crystal	symmetry	measured	theory	remark	volume [Å³ per atom]
LiZrTa	P6<sub>3</sub>/mmc, no. 194	-	r2SCAN+D3(BJ)	-	17.7
TiSSe	P3m1	-	LDA	-	18.8
ordered Ta<sub>0.5</sub>Nb<sub>0.5</sub>As<sub>2</sub>	Cm, no. 8	-	r²SCAN	-	18.1
Bi3SbSeTe5	Cm	-	PBE+D3(BJ)	-	32.4
Al3SbAs2	P3m1	-	PBEsol	doubtful	24.9
ordered InSb<sub>0.25</sub>As<sub>0.75</sub>	P-43m, no. 215	-	PBEsol	-	29.8
Ag<sub>4</sub>AlGa<sub>3</sub>O<sub>8</sub>	R-3m, no. 166	-	PBEsol	-	11.7
Ga<sub>2</sub>AlAsNP	C222<sub>1</sub>, no. 20	-	PBE	-	17.7
CrMn<sub>2</sub>Se<sub>3</sub>	Immm, no. 71	-	PET-OMat-S (machine-learned potential)	-	19.4
WAl<sub>12</sub>	Im-3, no. 204	-	PBEsol	-	16.5
InGa<sub>3</sub>P<sub>2</sub>As<sub>2</sub>	Pm, no. 6	-	r²SCAN	-	22.8
Sc<sub>2</sub>TaNbO<sub>8</sub>	P2, no. 3	-	MACE-MPA-0 (machine-learned potential)	-	12.0
ScTiCN	R3m	-	PET-OMAD-S (machine-learned potential)	-	10.5
SnO2	P6422	SnO2 (P42/mnm): volume = 11.92 Å³/atom (diffraction)	PBEsol	-	22.5
2H-Si<sub>0.5</sub>Ge<sub>0.5</sub>	-	-	PBEsol	-	21.2
SiGe<sub>3</sub>N<sub>4</sub>O<sub>2</sub>	P1, no. 1	-	PBE	-	13.7
RbAsO3	Pm-3m	-	PBEsol	-	11.7
InSe	I4/mcm, no. 140	-	PBEsol	-	26.4
vacancy-ordered double perovskite Cs2TeCl6	Fm-3m	volume = 31.69 Å³/atom (diffraction)	r2SCAN+SOC	-	32.8
Al<sub>5</sub>InAs<sub>2</sub>P<sub>4</sub>	P1, no. 1	-	MACE-MPA-0+D3(BJ) (machine-learned potential)	-	21.8
cubic ScN	-	volume = 10.94 Å³/atom (diffraction)	PBEsol	-	11.1
YRe<sub>2</sub>GeC	Cmcm, no. 63	-	revPBE	-	16.6
AgCdAsS<sub>3</sub>	Cc, no. 9	-	PBEsol	-	21.4
ordered Zr<sub>0.5</sub>Ti<sub>0.5</sub>O<sub>2</sub>	I-4m2, no. 119	-	SevenNet-l3i5 (machine-learned potential)	-	13.3